Formula; Symmetry; Case; Theory; Remark; Result; expt.
YOI; P4/nmm; -; PBE+D3(BJ); -; electron band mass 1.59 m0; -
alpha-MnS; Fm3̄m, no. 225; +1.2% biaxial strain in the (001) plane; MACE-MPA-0 (machine-learned potential); not the ground state; atomic volume 17 Å3/atom; unstrained MnS (Fm-3m): volume 17.82 Å³/atom (diffraction)
IrPtAl2; P4/mmm; -; DFT-r2SCAN; -; "DOS near E_F (about ±0.2 eV) 0.377 states/eV per atom; Fermi velocity averaged over the Fermi surface 5.623 10⁵ m/s"; -
AlGaAs₂; Cm, no. 8; +1.5% uniaxial strain along [100]; GFN1-xTB (tight binding); -; "strain energy 1.454 meV atom⁻¹; uniaxial stress (+ tensile, − compressive) 1.368 GPa"; -
CoRu; P3m1, no. 156; -; DFT-PBEsol; -; formation energy per atom 0.1 eV/atom; -
zinc-blende InSb; F-43m; +1% uniaxial strain along [111], other dimensions held; DFT-r2SCAN; without LO-TO splitting; top zone-centre optical mode 171 cm^-1; unstrained InSb (zincblende, F-43m): highest zone-centre phonon 179.6 cm⁻¹ (300 K, polarized micro-Raman)
B2 CuGd; -; -; DFT-PBE; doubtful; "DOS near E_F (about ±0.2 eV) 0.884 states/eV per atom; spin polarization near E_F -1.32 %"; -
GeGa₂Te₄; R3̄m, no. 166; -; DFT-PBEsol; -; "mass per unit volume 6.651 g/cm³; nearest-neighbor distance averaged over all atoms 2.772 Å; cell length a 3.919 Å; unit cell dimension c 40.68 Å; average Ga-site bond length (6 nearest neighbors) 2.810 Å"; -
wurtzite MgS; -; started as Cmc21; DFT-PBEsol; -; "S-wave velocity of the polycrystalline material 2.927 km/s; Debye temperature from elastic constants 347.5 K"; -
Mg2Sb2O7; C2/m; -; DFT-r2SCAN; -; atomic volume 14 Å3/atom; -
VZr₂N; P6₃/mmc, no. 194; -; DFT-r2SCAN; doubtful: it includes the strain energy of another functional's geometry; formation energy per atom -0.8 eV/atom; -
Pb5SSe4; Immm; +2.4% uniaxial strain along [001]; PET-OMat-S (machine-learned potential); -; atomic volume 30 Å3/atom; -
ZnGaScO₄; R3m, no. 160; -; DFT (LDA); -; atomic volume 11 Å3/atom; -
cubic PbCsI₃; -; -; PET-OMat-S (machine-learned potential); -; atomic volume 52 Å3/atom; PbCsI3 (Pnma): volume 44.39 Å³/atom (293 K, diffraction)
SnGe3S2Se2; Pm; -2.4% uniaxial strain along [010]; DFT-PBEsol; -; computed E_g 0.6 eV; -
orthorhombic PdGe; -; -2% biaxial strain in the (010) plane; optB88-vdW; -; DOS near E_F (about ±0.2 eV) 0.268 states/eV per atom; -